Computed values

trigonal Pt2Ga3 (space group P-3m1), (0001) surface plane, 15.7 Å film
functional: DFT (PBE)
remark: doubtful: it includes the strain energy of another functional's geometry
surface energy: 1.07 J/m2

Au (space group Fm-3m), (111) surface, 4.7 Å film
functional: DFT (PBEsol)
surface energy: 0.96 J/m2
experiment: Au (Fm-3m): mean surface energy 1.41 J/m² (near melting point)

Co2TiSnO6 (space group R3)
functional: MACE-MPA-0 (machine-learned potential)
elastic constant C44: 51.47 GPa
highest zone-centre vibration of the computed cell: 632.4 cm⁻¹

hexagonal Cs6ZnSe4 (space group P63mc)
functional: PET-OMat-S (machine-learned potential)
shear modulus (Hill average): 7.50 GPa
Young's modulus (Hill average): 19.22 GPa
elastic constant C11: 24.06 GPa
elastic constant C12: 9.27 GPa
elastic constant C13: 10.58 GPa
elastic constant C33: 22.69 GPa

tetragonal WGe2 (tungsten digermanide) (space group I4/mmm)
functional: DFT-LDA
density of states within about 0.4 eV of the Fermi level: 0.290 states/eV per atom

monoclinic ordered Hg0.8Zn0.2Te (space group Cm), neutral vacancy on the Te sublattice (site 4 of 5), 30-atom cell, from the pure elements
functional: PET-MAD-S 1.6+D3(BJ) (machine-learned potential)
formation energy: 2.21 eV

monoclinic ordered Si1.5Ge1.5N4 (space group C2)
functional: DFT (PBEsol)
mean distance from Ge to its 4 nearest neighbours: 1.844 Å
mean distance from Si to its 4 nearest neighbours: 1.750 Å

monoclinic W2MoSi6 (space group C2/m)
functional: revPBE
density of states within about 0.2 eV of the Fermi level: 0.089 states/eV per atom

tetragonal CdO (cadmium monoxide) (space group P42/mnm)
functional: PBE+D3
remark: doubtful: it includes the strain energy of another functional's geometry
formation energy: -1.04 eV/atom
experiment: CdO (fcc, Fm-3m): formation enthalpy -258.2 kJ/mol (298 K)

osbornite (titanium(III) nitride), (110) surface plane, 9.0 Å film
functional: DFT-LDA
work function: 3.16 eV
experiment: TiN (Fm-3m): work function 4.7 eV

orthorhombic NbW (space group Cmme), (010) surface plane, 6.9 Å film
functional: DFT (PBEsol)
density of states within about 0.2 eV of the Fermi level: 0.990 states/eV per atom

tetragonal Ni6TlAlN2 (space group P4/mmm), substitutional Zn on the Ni site (12-fold site), 8.33% Zn
functional: r2SCAN meta-GGA
density of states within about 0.4 eV of the Fermi level: 0.452 states/eV per atom

Janus SnSSe (space group P3m1), sheet, 2 layers
functional: PBEsol+D3
remark: doubtful
electron affinity: 5.06 eV

zinc-blende ZnSe (space group F-43m), (110) surface, 12.0 Å film
functional: DFT (PBEsol)
electron affinity: 3.96 eV
experiment: electron affinity 4.12 eV ((110) face, photoemission ionisation energy minus band gap)

orthorhombic Ta2O5 (ditantalum pentoxide) (space group Cmmm), substitutional Hf on the Ta site, 1 in 8
functional: DFT (PBE)
remark: doubtful: it includes the strain energy of another functional's geometry
substitution energy: 0.39 eV

rhombohedral In2Al3As4Sb (space group R3m), (11-20) surface plane, 8.4 Å film
functional: DFT (PBEsol)
electron affinity: 4.12 eV

1T-titanium(IV) selenide
functional: DFT-LDA
density of states within about 0.2 eV of the Fermi level: 0.331 states/eV per atom
mean Fermi velocity: 4.276 10⁵ m/s

monoclinic SnPbPBr (space group P2/m)
functional: DFT-LDA
volume: 26.8 Å³/atom

δ1-molybdenum mononitride, (11-20) surface plane, 5.7 Å film
functional: SevenNet-l3i5 (machine-learned potential)
surface energy: 1.76 J/m2

2H-AgCoO2 (space group P63/mmc)
functional: HSEsol
calculated band gap: 2.51 eV

Sr2NiMoO6 (space group I4/m)
functional: DFT (PBE)
remark: not the ground state
net magnetic moment: 0.20 μB/atom

AuCrV2O7 (space group C2), neutral O vacancy (next to 1 Au, 1 Cr and 1 V), 33-atom cell
functional: PBE+U
net spin moment of the cell: 8.999 μB
largest spin moment on one atom: 2.950 μB

NbN (niobium(III) nitride), (10-10) thin film, about 10 Å thick, with Ta for the outermost Nb
functional: PBE+rVV10L
work function: 4.22 eV

cubic perovskite barium manganese trioxide, neutral O interstitial, 40-atom cell, from the pure elements
functional: DFT (PBEsol)
formation energy: 2.14 eV

Ta3NbC2N2 (space group I4/mmm)
functional: DFT (PBEsol)
density of states within about 0.4 eV of the Fermi level: 0.373 states/eV per atom
energy of mixing from Nb2CN and Ta2CN in the P4/mmm structure: 2.580 meV/atom

orthorhombic ZrTaW2Si8 (space group C222)
functional: DFT (PBEsol)
density of states within about 0.4 eV of the Fermi level: 0.340 states/eV per atom

rhombohedral AlCu (space group R-3m)
functional: DFT (PBEsol)
volume: 13.2 Å³/atom
experiment: AlCu (C2/m): volume 14.03 Å³/atom (diffraction)

trigonal Sn3SiGe8 (space group P31m)
functional: DFT (PBEsol)
volume: 25.3 Å³/atom

triclinic BaFe2P2O8 (space group P-1), (100) surface plane, 4.0 Å film
functional: DFT (PBE)
electron affinity: 4.03 eV

tetragonal TaNb2Ru9 (space group P4/mmm), neutral vacancy on the Ru sublattice (site 3 of 4), 24-atom cell
functional: DFT (PBE)
mean outward shift of the defect site's first shell of neighbours: -0.041 Å
largest shift of a host atom: 0.084 Å

In3NAs2 (space group Imm2), (100) surface, 8.0 Å film
functional: PET-OMAD-S (machine-learned potential)
surface energy: 0.55 J/m2

monoclinic Fe2Ni4LiZnAl4 (space group Pm)
functional: DFT (PBE)
volume: 11.9 Å³/atom